When a (100)-oriented surface of MgPbO2 (magnesium lead oxide) (P4/nmm) (slab thickness = 6.4 Å) is calculated with PBEsol+D3(BJ), the EA is 3.3 eV.
When a sheet of Mo2S3Se (Cm) (2 layers) is calculated with PBE+D3(BJ) (remark: doubtful), the EA is 4.6 eV.
When a (10-10)-oriented surface of wurtzite aluminum nitride (slab thickness = 16.3 Å) is calculated with PBE, the EA is 2.9 eV. In the lab, AlN (wurtzite, P63mc) shows an electron affinity of 1.9 eV (298 K).
We ran PBE on a (11-20)-oriented surface of rhombohedral cesium germanium bromide (R3m) (slab thickness = 4.0 Å) and found that its EA is 2.8 eV.
When the (0001) surface of α-Ga2O3 (R-3c) (6.7 Å film) is calculated with r²SCAN+D3(BJ), the EA is 3.6 eV. In the lab, Ga2O3 (C2/m) shows an electron affinity of 4 eV (approximate).
We ran r²SCAN+D3(BJ) on a (11-20)-oriented surface of ScY2AlO6 (scandium yttrium aluminum oxide) (P-6m2) (slab thickness = 3.5 Å) and found that its EA is 2.0 eV.
We ran HSE06 on a two-dimensional structure of ordered Sn0.5Ge0.5Sb2Te2Se2 and found that its EA is 4.6 eV.
We ran RPBE on a two-dimensional structure of ordered WTe0.25S1.75 (remark: doubtful) and found that its EA is 5.4 eV.
When a (001)-oriented surface of ordered Sc0.5Al0.5N (I41/amd) (slab thickness = 6.3 Å) is calculated with rev-vdW-DF2, the EA is 2.6 eV.
When a two-dimensional structure of ordered SnSe0.25S1.75 (P3m1) (1 ML) is calculated with PBE+D3 (remark: doubtful), the EA is 5.3 eV.
When the (100) surface of SrCdSbF (P4/nmm) (8.9 Å film) is calculated with HSE06@PBE, the EA is 2.3 eV.
When a two-dimensional structure of HfZrSnSeS5 is calculated with PBEsol, the EA is 5.5 eV.
When the (110) surface of zinc-blende InSb (F-43m) (18.8 Å film) is calculated with PBE, the EA is 4.2 eV. Experimentally, it has an electron affinity of 4.59 eV (single crystal, (110) face, photoelectric threshold minus gap).
We ran HSE06@PBE on a slab model of the (11-20) surface of ordered Cd0.5Zn0.5S (roughly 8 angstroms thick, using the ordered phase's crystallographic axes, outermost sulfur atoms replaced by tellurium) and found that its EA is 3.3 eV.
We ran PBE on a sheet of BiSbSe3 (R3m) (2 layers) (remark: doubtful) and found that its EA is 5.0 eV.
We ran PBE on a (11-20)-oriented surface of ordered Sc0.75In0.25N (R-3m) (slab thickness = 8.0 Å) and found that its EA is 3.2 eV.
When a sheet of Pt3SeS5 (R3) (1 layer) is calculated with LDA (remark: doubtful), the EA is 4.9 eV.
We ran PBE+D3(BJ) on a (010)-oriented surface of ordered In0.2Ga0.4Al0.4As (Cm) (slab thickness = 6.2 Å) and found that its EA is 4.7 eV.
When a (110)-oriented surface of ordered PbS0.5Se0.5 (P2/m) (slab thickness = 3.7 Å) is calculated with LDA, the EA is 3.8 eV.
We ran PBE0@PBE on a two-dimensional structure of orthorhombic germanium selenide (1 ML) and found that its EA is 2.8 eV. In the lab, GeSe (Pnma) shows an electron affinity of 4.27 eV (ionisation energy less the band gap).
When a two-dimensional structure of BiSb3Se3Te3 (Pm) (2 ML) is calculated with PBE+D3(BJ) (remark: doubtful), the EA is 4.3 eV.
When a (100)-oriented surface of theta-alumina (C2/m) (slab thickness = 11.6 Å) is calculated with HSE06, the EA is 2.2 eV. Measurements on Al2O3 (phase not stated) find an electron affinity of 1.92 eV.
When a (110)-oriented surface of thortveitite-type indium germanate (slab thickness = 16.0 Å) is calculated with HSE06@PBE, the EA is 5.6 eV.
We ran HSE06@PBE on a (110)-oriented surface of Na2ZnGeO4 (C2221) (slab thickness = 10.9 Å) and found that its EA is 2.5 eV.
When a (111)-oriented surface of antifluorite magnesium stannide (slab thickness = 7.8 Å) is calculated with PBE+D3(BJ) (remark: doubtful: the cell isn't fully relaxed), the EA is 3.2 eV.
When a (0001)-oriented surface of rh-indium oxide (slab thickness = 12.1 Å) is calculated with HSE06@PBE, the EA is 4.8 eV. Experiment gives In2O3 (Ia-3) an electron affinity of 4.5 eV.
We ran r2SCAN on a (010)-oriented surface of monoclinic KO3Cl (P21/m) (slab thickness = 8.4 Å) and found that its EA is 1.2 eV.
When the (100) surface of SrZrO3 (Pnma) (8.8 Å film) is calculated with HSE06, the EA is 1.8 eV.
When a (11-20)-oriented surface of NbSi2C3 (P3m1) (slab thickness = 6.3 Å) is calculated with r2SCAN, the EA is 4.1 eV.
When a (11-20)-oriented surface of CdPbSeTe (P3m1) (slab thickness = 4.6 Å) is calculated with PBEsol, the EA is 3.3 eV.
When a two-dimensional structure of tungstenite (tungsten disulfide) (P63/mmc) (5 ML) is calculated with HSE06@PBE, the EA is 3.7 eV. Measurements on WS2 (R3m) find an electron affinity of 3.62 eV (film, 1 layer, inverse photoemission with UPS).
When a two-dimensional structure of scandium(III) telluride (R-3m) (3 ML) is calculated with r²SCAN+rVV10, the EA is 5.0 eV.